tantalum arsenide (TaAs) [No. 194]
functional: revPBE
remark: doubtful
mean Fermi velocity: 3.920 10⁵ m/s

Zn$_2$Na [No. 191], at 16 GPa
functional: DFT-PBEsol
remark: doubtful
mean Fermi velocity: 9.976 10⁵ m/s

PbSnSbBi [No. 160], at 1.5 GPa
functional: WC
remark: doubtful
mean Fermi velocity: 8.558 10⁵ m/s

AlAgCo [No. 107], +1.6% uniaxial strain along [001]
functional: DFT (r2SCAN)
mean Fermi velocity: 4.677 10⁵ m/s

L12 Pd3Au [Pm-3m], -2% biaxial strain in the (110) plane
functional: DFT-PBE
remark: doubtful
mean Fermi velocity: 2.552 10⁵ m/s

ordered Ta$_{0.5}$Nb$_{0.5}$P [No. 156]
functional: LDA (VWN)
mean Fermi velocity: 2.233 10⁵ m/s

hafnium mononitride (HfN) [No. 194], -1.6% uniaxial strain along [0001]
functional: DFT-PBEsol
remark: doubtful
mean Fermi velocity: 6.677 10⁵ m/s

NiCu [No. 187], at 7.5 GPa
functional: DFT-PBEsol
mean Fermi velocity: 3.437 10⁵ m/s

elemental silver (Ag)
functional: DFT-PBE
mean Fermi velocity: 13.91 10⁵ m/s
shear modulus (Hill average): 27.67 GPa
Young's modulus (Hill average): 75.49 GPa
elastic constant C11: 112.5 GPa
elastic constant C12: 82.71 GPa
elastic constant C44: 41.84 GPa
experiment: shear modulus = 30.3 GPa (fcc), Young's modulus = 82.7 GPa (fcc), C11 = 124 GPa (A1, single crystal, 298 K, adiabatic), C12 = 93 GPa (cubic, single crystal, 298 K, adiabatic), C44 = 46.1 GPa

Ni$_2$NBr [No. 156]
functional: DFT (r2SCAN)
remark: doubtful
mean Fermi velocity: 2.443 10⁵ m/s

GaInNSb [No. 160], -0.8% uniaxial strain along [0001]
functional: DFT-PBEsol
remark: doubtful
mean Fermi velocity: 4.103 10⁵ m/s
energy relative to the unstrained cell: 0.331 meV/atom

Ru$_2$TiTa [No. 123], +1.5% shear strain between [110] and [001]
functional: DFT-PBE
mean Fermi velocity: 3.285 10⁵ m/s
energy relative to the unstrained cell: 0.972 meV/atom
shear stress: 1.365 GPa

cadmium selenide (CdSe) [No. 225]
functional: DFT (LDA)
mean Fermi velocity: 4.665 10⁵ m/s
shear modulus (Hill average): 32.68 GPa
Young's modulus (Hill average): 86.24 GPa
energy relative to the wurtzite structure: 80.10 meV/atom
experiment: CdSe (P63mc): shear modulus = 15.3 GPa, Young's modulus = 50 GPa

SnZn$_2$Hg [No. 216], at 4 GPa
functional: DFT-PBEsol
mean Fermi velocity: 11.84 10⁵ m/s

FeCo [No. 166], +1.5% uniaxial strain along [0001]
functional: DFT-PBEsol
mean Fermi velocity: 2.745 10⁵ m/s
largest spin moment on one atom: 2.346 μB
energy relative to the unstrained cell: 1.963 meV/atom
uniaxial stress, positive in tension: 4.232 GPa
experiment: unstrained FeCo (CuZn type, Pm-3m): ordered moment = 3 μB (for Fe, ordered state)

zirconium mononitride (ZrN) [No. 194], +1.5% uniaxial strain along [11-20]
functional: AM05
remark: doubtful
mean Fermi velocity: 4.758 10⁵ m/s

AuGaTe2 [R3m]
functional: PW91
remark: doubtful
mean Fermi velocity: 4.287 10⁵ m/s

PtAg$_3$ [No. 221], +1.5% biaxial strain in the (001) plane
functional: DFT-PBE
mean Fermi velocity: 8.605 10⁵ m/s

CoPdOS [No. 160], +1% biaxial strain in the (11-20) plane
functional: LAK
mean Fermi velocity: 4.947 10⁵ m/s
energy relative to the unstrained cell: 2.822 meV/atom
mean in-plane stress, positive in tension: 3.144 GPa

TbN [Fm-3m], -0.8% uniaxial strain along [111]
functional: DFT-PBEsol
mean Fermi velocity: 0.682 10⁵ m/s
largest spin moment on one atom: 6.021 μB
experiment: unstrained TbN (Fm-3m): ordered moment = 7 μB (powder, for Tb, neutron diffraction)

hcp Zn [P63/mmc]
functional: r2SCAN+SOC
mean Fermi velocity: 15.09 10⁵ m/s

AuIn3 [C2/m], -0.75% biaxial strain in the (001) plane
functional: PW91
remark: doubtful
mean Fermi velocity: 9.542 10⁵ m/s
energy relative to the unstrained cell: 0.307 meV/atom

CdI2-type germanium diselenide, on the lattice of SnSe2
functional: DFT (LDA)
mean Fermi velocity: 3.862 10⁵ m/s
elastic constant C11: 65.23 GPa
elastic constant C12: 20.30 GPa
elastic constant C13: 14.46 GPa
elastic constant C33: -0.46 GPa
elastic constant C44: 3.52 GPa

B2 CuPd
functional: DFT-PBE
mean Fermi velocity: 3.622 10⁵ m/s